Experimentally, Cl7 Nb3 Se5 (P21/m) has a volume of 24.81 Å³/atom (diffraction). Calculations on Cl7 Nb3 Se5 (No. 11) with HSE06 (remark: it relaxed far from the starting structure) yield an atomic volume of 31 Å3/atom.
In the lab, Si3N4 (Fd-3m) shows a = 7.738 Å (γ, spinel). Calculations on cubic Si3N4 with BEEF-vdW yield an a-axis length of 7.775 Å.
Calculations on Nd1 O4 V1 (No. 141) with r2SCAN yield a formation energy of -3.3 eV per atom.
In experiments on Er2CdS4 (Fd-3m), the band gap is 1.8 eV (spinel). Calculations on Er2CdS4 (Fd-3m) with revPBE+D3 (remark: 4f levels left out) yield a calculated energy band gap of 1.2 eV.
When EuTe (Fm-3m) is measured, a = 6.6 Å (NaCl type, 298 K). Calculations on rocksalt EuTe (No. 225) with revPBE+D3 yield an a-axis length of 6.401 Å.
Calculations on Cs1 S2 Sb1 (No. 14) (geometry: r2SCAN-rVV10) with an optimally tuned hybrid with spin-orbit coupling yield a calculated energy band gap of 3.1 eV.
Calculations on 1T-ZrS2 with optB88-vdW yield an atomic volume of 23 Å3/atom.
Calculations on β-CdP2 (No. 96) with PBE0 yield a static dielectric constant ε_0 of 10.
Calculations on double perovskite Ba2MgWO6 (Fm-3m) with r2SCAN+rVV10 yield a formation energy of -3.1 eV per atom.
In the lab, SbI3 (R-3) shows a band gap of 2.3 eV. Calculations on trigonal SbI3 (geometry: r2SCAN-rVV10) with r2SCANh yield a calculated smallest direct band-gap energy E_g,dir of 2.72 eV.
As measured, Tl2O3 (Ia-3) has a band gap of 1.6 eV (avicennite). With HSE06 with spin-orbit coupling, we obtain for bixbyite-type Tl2O3 (using the r²SCAN-relaxed structure) a calculated smallest direct band-gap energy E_g,dir of 0.22 eV.
With revPBE+D3, we obtain for Bi1 Mn2 O5 (No. 55) (remark: D3 may have made this false) a shear modulus of a randomly oriented polycrystal of 70.2 GPa, a Young's modulus (isotropic average) of 181 GPa, a Poisson's ratio (polycrystalline average) of 0.287, an elastic constant C11 of 162 GPa, an elastic constant C12 of 101 GPa and an elastic constant C13 of 88.3 GPa.